Task: estimate the r2SCAN result for orthorhombic TmCd3 (#63) (remark: 4f moments left out).
Answer: net magnetization 0.00 μ_B/atom

Q: What does HSE06 give for tetragonal K2TeBr2F4 (#139)?
A: The computed Eg^dir is 2.85 eV.

Q: What does HSE06 give for rhombohedral KCd(NO2)3 (#146)?
A: The computed Eg^dir is 4.14 eV.

Q: What does PBE give for monoclinic Lu(OH)2Cl (#11)?
A: The net magnetization is 0.00 μ_B/atom.

Task: estimate the r2SCAN result for hexagonal CaCeRhAs2 (#186).
Answer: formation energy per atom -1.24 eV atom⁻¹

Task: estimate the r2SCAN result for Tl2HgSe4 (Cmc21).
Answer: net magnetization 0.00 μ_B/atom

Q: What does G₀W₀@r2SCAN, before the exciton give for cubic rubidium calcium hydride (RbCaH3) (#221)?
A: The computed G₀W₀ quasiparticle gap (excitonic effects neglected) is 6.20 eV.

Task: estimate the r2SCAN result for trigonal praseodymium oxyselenide (Pr2O2Se) (#164).
Answer: cell volume per atom 20.1 A^3/atom
In experiments on Pr2O2Se (P-3m1), the volume is 19.57 Å³/atom (diffraction).